{"formula": "Ca3YH9", "sg": "Pm-3m", "xc": "DFT-PBE", "heat of formation [eV/atom]": -0.51}
{"formula": "SrI2", "sg": "P63/m", "xc": "DFT-HSE06", "theoretical direct band gap [eV]": 5.01}
{"formula": "KCoS₂", "sg": "C2/c", "xc": "r²SCAN+rVV10", "magnetization M [μB/atom]": 0.25}
{"formula": "Hf5Sn2Te2Se10", "sg": "Pm", "case": "no spin", "xc": "r²SCAN+rVV10", "heat of formation [eV/atom]": -1.22}
{"formula": "Na₂Hg₂MnS₄", "sg": "P4₂/n", "xc": "DFT-PBE", "cell volume per atom [A^3/atom]": 29.7}
{"formula": "LaCuO2", "sg": "Pnnm", "experimental value": "LaCuO2 (R-3m): volume 18.10 Å³/atom (diffraction)", "xc": "DFT-PBE", "cell volume per atom [A^3/atom]": 16.1}
{"formula": "Zr₂TiSe₂S₄", "sg": "P3̄m1", "xc": "r²SCAN+D4", "magnetization M [μB/atom]": 0.00}
{"formula": "lithium indate (LiInO₂)", "sg": "I4̄2d", "xc": "DFT-PBE", "theoretical density [g/cc]": 4.78, "energy above the convex hull of competing phases [meV atom⁻¹]": 39, "cohesive energy [eV/atom]": 4.20}
{"formula": "HfSCl", "sg": "Pmmn", "xc": "HSE06+D3", "theoretical density [g/cc]": 6.56}
{"formula": "CsCaAs", "sg": "P4/nmm", "xc": "DFT-PBE", "theoretical band gap [eV]": 1.45}
{"formula": "ScCrIrO₆", "sg": "P3̄1c", "xc": "DFT-r2SCAN", "heat of formation [eV/atom]": -2.06}
{"formula": "AgRhS₂", "sg": "R3̄m", "xc": "r²SCAN+rVV10", "heat of formation [eV/atom]": -0.45}
{"formula": "KMg₂Si₂", "sg": "I4/mmm", "xc": "DFT-PBE", "theoretical density [g/cc]": 2.02, "energy above the convex hull of competing phases [meV atom⁻¹]": 61, "cohesive energy [eV/atom]": 2.66, "density of states at the Fermi level [per eV per atom]": 0.31}
{"formula": "FeRu₄Si₃", "sg": "I4₁/amd", "xc": "r²SCAN+rVV10", "cell volume per atom [A^3/atom]": 12.4}
{"formula": "CsK", "sg": "Cmcm", "xc": "DFT-PBE", "cell volume per atom [A^3/atom]": 95.0}
{"formula": "gamma-tricalcium orthophosphate", "experimental value": "density 3.469 g/cm³ (γ (tuite structure), synthetic, X-ray density); Ca3(PO4)2 (phase not stated): cohesive energy 7278 kJ/mol, or 5.8024 eV per atom (298 K, enthalpy of atomisation at 298.15 K)", "xc": "DFT-r2SCAN", "theoretical density [g/cc]": 3.48, "cohesive energy [eV/atom]": 5.87}